Q: What does r²SCAN give for NaTcO(PO$_4$) [Pna2$_1$]?
A: The highest magnetic moment on any atom is 1.60 μ_B and the magnetic polarization J is 0.36 T.

Task: estimate the r²SCAN result for cubic MnZrF$_6$.
Answer: highest magnetic moment on any atom 4.25 μ_B, magnetic polarization J 0.00 T and energetic preference for ferromagnetism over the lowest-lying alternative ordering -2 meV per magnetic atom

Q: What does r²SCAN give for Li$_4$ReO$_5$ [I4/m]?
A: The highest magnetic moment on any atom is 0.41 μ_B, the magnetic polarization J is 0.00 T, the magnitude of the spin polarization at the Fermi level is 0.0 % and the energetic preference for ferromagnetism over the lowest-lying alternative ordering is -4 meV per magnetic atom.

Q: What does r²SCAN+U give for MgZnVO$_4$ [P4$_1$22] (remark: the magnetic order is undecided)?
A: The highest magnetic moment on any atom is 0.79 μ_B, the magnetic polarization J is 0.00 T and the energetic preference for ferromagnetism over the lowest-lying alternative ordering is -0.4 meV per magnetic atom.

Task: estimate the HSE06 result for Cs$_2$CoO$_3$ [C2/m].
Answer: highest magnetic moment on any atom 2.94 μ_B, magnetic polarization J 0.00 T and energetic preference for ferromagnetism over the lowest-lying alternative ordering -345 meV per magnetic atom

Task: estimate the r²SCAN+U result for CrVO5 [P4/n].
Answer: highest magnetic moment on any atom 0.55 μ_B, magnetic polarization J 0.00 T and energetic preference for ferromagnetism over the lowest-lying alternative ordering -31 meV per magnetic atom

Task: estimate the r²SCAN result for Na$_3$Fe$_2$N$_4$ [Pnma].
Answer: highest magnetic moment on any atom 1.79 μ_B, magnetic polarization J 0.00 T, magnitude of the spin polarization at the Fermi level 0.0 % and energetic preference for ferromagnetism over the lowest-lying alternative ordering -152 meV per magnetic atom

Task: estimate the r²SCAN result for Na2MoTcO6 [P-1].
Answer: highest magnetic moment on any atom 1.25 μ_B, magnetic polarization J 0.00 T, magnitude of the spin polarization at the Fermi level 0.0 % and energetic preference for ferromagnetism over the lowest-lying alternative ordering -198.2 meV per magnetic atom

Task: estimate the r²SCAN+rVV10 result for NiF$_2$ [P$\bar{3}$1m].
Answer: highest magnetic moment on any atom 1.70 μ_B, magnetic polarization J 0.24 T and energetic preference for ferromagnetism over the lowest-lying alternative ordering -37.3 meV per magnetic atom
Experiment gives NiF2 (tetragonal, P42/mnm) an ordered moment of 2 μB (for Ni, 23 K).

Q: What does r²SCAN+rVV10 give for Ba$_2$CuO$_2$Br$_2$ [P2$_1$/m]?
A: The highest magnetic moment on any atom is 0.49 μ_B, the magnetic polarization J is 0.00 T and the energetic preference for ferromagnetism over the lowest-lying alternative ordering is -168 meV per magnetic atom.

Task: estimate the r²SCAN+U+rVV10 result for CoB2O3F2 [R3].
Answer: highest magnetic moment on any atom 2.53 μ_B, magnetic polarization J 0.00 T and energetic preference for ferromagnetism over the lowest-lying alternative ordering -1 meV per magnetic atom

Task: estimate the r²SCAN result for NiCo3S4 [C2].
Answer: highest magnetic moment on any atom 2.12 μ_B, magnetic polarization J 0.08 T and energetic preference for ferromagnetism over the lowest-lying alternative ordering -88.9 meV per magnetic atom

Task: estimate the PBE result for Fe$_2$SeI$_4$ [C2].
Answer: highest magnetic moment on any atom 3.14 μ_B, magnetic polarization J 0.00 T and energetic preference for ferromagnetism over the lowest-lying alternative ordering -423 meV per magnetic atom

Task: estimate the HSE06 result for CrGeO$_4$ [I4$_1$/a].
Answer: highest magnetic moment on any atom 1.73 μ_B, magnetic polarization J 0.42 T and energetic preference for ferromagnetism over the lowest-lying alternative ordering 16 meV per magnetic atom

Q: What does PBE give for Mn2NbN2H [P63/mmc]?
A: The highest magnetic moment on any atom is 1.94 μ_B, the magnetic polarization J is 0.00 T, the magnitude of the spin polarization at the Fermi level is 0.0 % and the energetic preference for ferromagnetism over the lowest-lying alternative ordering is -13 meV per magnetic atom.

Q: What does r²SCAN give for LiMn$_2$N$_2$ [Pc] (remark: the magnetic order is undecided)?
A: The highest magnetic moment on any atom is 3.45 μ_B and the magnetic polarization J is 0.00 T.

Q: What does HSE06 give for FeF$_2$ [C2/m]?
A: The highest magnetic moment on any atom is 3.45 μ_B, the magnetic polarization J is 0.40 T and the energetic preference for ferromagnetism over the lowest-lying alternative ordering is -14 meV per magnetic atom.
When FeF2 (amorphous) is measured, the saturation moment per atom is 1.3 μB (film, approximate; saturated at high field, below 21 K, magnetization). When FeF2 (rutile, P42/mnm) is measured, the ordered moment is 4.05 μB (powder, for Fe, neutron diffraction).

Task: estimate the PBE+U result for Tl3Fe2Cl9 [P-3m1].
Answer: highest magnetic moment on any atom 3.86 μ_B, magnetic polarization J 0.00 T and energetic preference for ferromagnetism over the lowest-lying alternative ordering -82 meV per magnetic atom

Q: What does r²SCAN+U give for LiCoGeF8 [P-1]?
A: The highest magnetic moment on any atom is 3.02 μ_B, the magnetic polarization J is 0.00 T and the energetic preference for ferromagnetism over the lowest-lying alternative ordering is -1.1 meV per magnetic atom.

Q: What does r²SCAN+U give for MnFeP2O7 [Pc]?
A: The highest magnetic moment on any atom is 4.10 μ_B, the magnetic polarization J is 0.00 T and the energetic preference for ferromagnetism over the lowest-lying alternative ordering is -4.6 meV per magnetic atom.

Q: What does r²SCAN give for TiMnCuBe$_3$ [P6$_3$mc]?
A: The highest magnetic moment on any atom is 3.11 μ_B, the magnetic polarization J is 0.36 T, the magnitude of the spin polarization at the Fermi level is 93 % and the energetic preference for ferromagnetism over the lowest-lying alternative ordering is 59 meV per magnetic atom.

Q: What does r²SCAN give for NaOsO3 [P-1]?
A: The highest magnetic moment on any atom is 0.83 μ_B, the magnetic polarization J is 0.00 T and the energetic preference for ferromagnetism over the lowest-lying alternative ordering is -162 meV per magnetic atom.
Measurements on NaOsO3 (perovskite, Pnma) find an ordered moment of 1 μB (for Os).

Task: estimate the r²SCAN result for TaVMo$_2$C$_4$ [P$\bar{3}$m1].
Answer: highest magnetic moment on any atom 0.79 μ_B, magnetic polarization J 0.14 T, magnitude of the spin polarization at the Fermi level 24 % and energetic preference for ferromagnetism over the lowest-lying alternative ordering 3 meV per magnetic atom

Task: estimate the r²SCAN+U result for NaMnO$_2$ [Pnma].
Answer: highest magnetic moment on any atom 3.29 μ_B, magnetic polarization J 0.00 T and energetic preference for ferromagnetism over the lowest-lying alternative ordering -46 meV per magnetic atom
Experiment gives NaMnO2 (C2/m) an ordered moment of 2.92 μB (for Mn, neutron powder diffraction).

Task: estimate the r²SCAN result for EuTl$_3$ [P6$_3$/mmc].
Answer: highest magnetic moment on any atom 6.99 μ_B, magnetic polarization J 0.00 T, magnitude of the spin polarization at the Fermi level 0.0 % and energetic preference for ferromagnetism over the lowest-lying alternative ordering -26 meV per magnetic atom

Q: What does r²SCAN give for Sr$_2$FeCrO$_6$ [Fm$\bar{3}$m]?
A: The highest magnetic moment on any atom is 3.63 μ_B, the magnetic polarization J is 0.35 T and the magnitude of the spin polarization at the Fermi level is 43 %.

Q: What does r²SCAN give for Fe2CoNi [P4/mmm]?
A: The highest magnetic moment on any atom is 3.09 μ_B, the magnetic polarization J is 2.19 T, the magnitude of the spin polarization at the Fermi level is 68 % and the energetic preference for ferromagnetism over the lowest-lying alternative ordering is 176 meV per magnetic atom.

Q: What does r²SCAN give for ZrCoOsGa [F$\bar{4}$3m]?
A: The highest magnetic moment on any atom is 0.09 μ_B, the magnetic polarization J is 0.00 T, the magnitude of the spin polarization at the Fermi level is 68 % and the energetic preference for ferromagnetism over the lowest-lying alternative ordering is 0.0 meV per magnetic atom.

Q: What does r²SCAN+U give for Cr$_5$F$_{11}$ [Amm2]?
A: The highest magnetic moment on any atom is 3.00 μ_B, the magnetic polarization J is 0.00 T and the energetic preference for ferromagnetism over the lowest-lying alternative ordering is -52.6 meV per magnetic atom.

Task: estimate the r²SCAN+U result for NiCrO$_4$ [Cmcm].
Answer: highest magnetic moment on any atom 1.67 μ_B, magnetic polarization J 0.00 T and energetic preference for ferromagnetism over the lowest-lying alternative ordering -6.3 meV per magnetic atom

Task: estimate the r²SCAN result for MgCr$_2$HfN$_4$ [P2/m].
Answer: highest magnetic moment on any atom 2.33 μ_B, magnetic polarization J 0.00 T and energetic preference for ferromagnetism over the lowest-lying alternative ordering -140 meV per magnetic atom

Q: What does r²SCAN give for AgRuF$_6$ [P4$_2$/mcm]?
A: The highest magnetic moment on any atom is 1.61 μ_B, the magnetic polarization J is 0.00 T and the energetic preference for ferromagnetism over the lowest-lying alternative ordering is -1 meV per magnetic atom.